Simulation summary

| Compound | Space group | Functional | Average volume per atom [Å^3/atom] | expt. |
|---|---|---|---|---|
| CGe5Si2 | Pmm2 | DFT (r2SCAN) | 18.8 | - |
| HfZrAuAg | P4mm | optB86b-vdW | 19.4 | - |
| FrTlI₂ | R-3m | optB86b-vdW | 50.0 | - |
| LaAuS₂ | Pnnm | PET-OMat-S (machine-learned potential) | 26.0 | - |
| HfRuNiAl | F-43m | DFT (PBEsol) | 14.4 | - |
| Nb₂Ru₂CN₃ | P2/m | DFT (PBEsol) | 10.1 | - |
| TaSbO₅ | P4/n | DFT (r2SCAN) | 13.4 | - |
| CrFeCoPb | F-43m | PET-OMat-S (machine-learned potential) | 14.3 | - |
| B2 ScPt | Pm-3m | DFT (r2SCAN) | 17.8 | volume = 17.45 Å³/atom (diffraction) |
| Sr₂CaSbBr₂Cl | P4/mmm | PET-OMAD-S (machine-learned potential) | 34.1 | - |
| WO3 | P4/nmm | AM05 | 14.0 | volume = 13.83 Å³/atom (diffraction) |
| NbTi₃Ge₂ | I4mm | optB88-vdW | 16.5 | - |